LDA run on WGe2SiO8 (C2/m) finished: bulk elastic modulus = 254 GPa
revTPSS run on CdNa₂Se₂O₆ (No. 166) finished: me* = 0.67 m_e
r²SCAN run on B₆N₅P (No. 8), +2% biaxial strain in the (010) plane (remark: doubtful) finished: hole conductivity effective mass (directional harmonic mean) = 0.309 m_e
r²SCAN+rVV10 run on 3R-WSe2 (R3m) finished: average volume per atom = 20.7 A^3/atom; vs experimental value: WSe2 (P63/mmc): volume = 20.26 Å³/atom (diffraction)
optB88-vdW run on HfMoP₂ (No. 164), +3.6% uniaxial strain along [11-20] finished: electronic DOS in a window of about ±0.2 eV centered on the Fermi energy = 0.484 states/eV per atom, strain energy = 11.00 meV atom⁻¹, axial stress under uniaxial loading (tensile positive) = 5.744 GPa
r²SCAN run on Hf3TaSi8 (C222), on the lattice of Ti3TaSi8 finished: electronic DOS in a window of about ±0.4 eV centered on the Fermi energy = 0.194 states/eV per atom
LDA run on PbAl₂Mn₂Si (No. 99), spins alternating (100) planes finished: calculated band gap Eg = 0.00 eV
LAK run on rutile NiF2 (P42/mnm), -2.4% biaxial strain in the (001) plane finished: net magnetization = 0.00 μB/atom
r²SCAN run on ScZrGa2 (Pmmm), +2% biaxial strain in the (001) plane, other dimensions held finished: calculated band gap Eg = 0.00 eV
GGA-PBEsol run on VSSe (No. 186) (remark: doubtful: it includes the strain energy of another functional's geometry) finished: E_f = -0.87 eV per atom
LDA run on TaRbCs₂O₈ (No. 121), +3% biaxial strain in the (001) plane, other dimensions held finished: mean in-plane stress σ∥ (positive = tensile) = 2.633 GPa
GGA-PBE run on CoPdSi₂ (No. 11), +2.25% uniaxial strain along [100] finished: lattice constant a = 5.533 angstrom, cell length b = 3.225 angstrom, c = 6.011 angstrom, ρ_calc = 6.859 g/cm^3, average nearest-neighbor distance = 2.332 angstrom, d_min(Si–first shell) = 2.277 angstrom
CHGNet 0.3.0 (machine-learned potential) run on CdSeO4 (Cmcm) finished: wavenumber of the lowest-lying optical phonon at the Brillouin zone centre (negative if imaginary) = -38.96 1/cm
HSE03 run on SnHf₂O₆ (No. 164) finished: calculated band gap Eg = 3.86 eV
GGA-PBEsol run on NaLaTi2O6 (P4/mmm), +1.6% uniaxial strain along [110] finished: average Poisson strain = -0.411 %
r²SCAN run on ordered Hf₀.₅Ti₀.₅WSi₂ (No. 6) finished: E_f = -0.35 eV per atom
GGA-PBEsol run on InGa3PAs3 (Pm), -1.5% uniaxial strain along [010] finished: lattice constant a = 7.033 angstrom, cell length b = 3.973 angstrom, c = 7.046 angstrom, ρ_calc = 5.197 g/cm^3, average nearest-neighbor distance = 2.430 angstrom, d_min(In–first shell) = 2.522 angstrom
GGA-PBE run on NiFe₇B₄ (No. 38) finished: longest Fe bond length in the first coordination shell = 2.706 angstrom
GGA-PBEsol run on TiTaN₂ (No. 123), +0.8% biaxial strain in the (001) plane finished: electronic DOS in a window of about ±0.2 eV centered on the Fermi energy = 0.414 states/eV per atom, average vF = 8.856 10⁵ m/s
MACE-MPA-0 (machine-learned potential) run on palladium monohydride (No. 225), +1.6% biaxial strain in the (001) plane finished: average volume per atom = 9.0 A^3/atom; vs experimental value: unstrained PdH (Fm-3m): volume = 8.12 Å³/atom (diffraction)
GGA-PBEsol run on ScIn₂BN₄ (No. 8) finished: wavenumber of the lowest-lying optical phonon at the Brillouin zone centre (negative if imaginary) = -490.8 1/cm
GGA-PBE run on RbCdF3 (Pm-3m), -2.25% biaxial strain in the (110) plane (remark: without LO-TO splitting) finished: highest optical phonon frequency at Γ = 443 1/cm
PET-OMat-S (machine-learned potential) run on In2GaPSb2 (Imm2), +1.8% shear strain between [100] and [001] (remark: without LO-TO splitting) finished: highest optical phonon frequency at Γ = 287 1/cm
PBE+D3(BJ) run on BiAs₃Se₂Te₄ (No. 160) finished: average volume per atom = 26.7 A^3/atom
GGA-PBE run on rock-salt scandium(III) nitride (No. 225), +0.75% shear strain between [001] and [110] finished: wavenumber of the lowest-lying optical phonon at the Brillouin zone centre (negative if imaginary) = 282.9 1/cm
PET-OMAD-S+D3(BJ) (machine-learned potential) run on Ca₄SbI₅ (No. 139) finished: E_f = -1.68 eV per atom
MACE-MPA-0 (machine-learned potential) run on NiPd₃Ge₂Si₂ (No. 6) finished: bulk elastic modulus = 129 GPa
PET-MAD-S 1.6 (machine-learned potential) run on spinel cadmium indium oxide (No. 227), +1.5% biaxial strain in the (001) plane finished: strain energy = 2.324 meV atom⁻¹, mean in-plane stress σ∥ (positive = tensile) = 1.802 GPa
LDA run on LaAlO3 (P3m1) finished: E_f = -3.10 eV per atom; vs experimental value: La2Al2O6 (R-3c): formation enthalpy = -3588 kJ/mol (298 K)
GGA-PBE run on B2 RuTi finished: average volume per atom = 14.6 A^3/atom; vs experimental value: volume = 14.47 Å³/atom (diffraction)
SevenNet-l3i5 (machine-learned potential) run on TiGe2O6 (C2) finished: wavenumber of the lowest-lying optical phonon at the Brillouin zone centre (negative if imaginary) = 69.97 1/cm
r²SCAN run on antiperovskite tetramanganese nitride (No. 221) (remark: doubtful) finished: E_f = -0.21 eV per atom; vs experimental value: formation enthalpy = -30.3 kcal/mol, or -0.263 eV/atom (ε, 298.15 K, combustion calorimetry)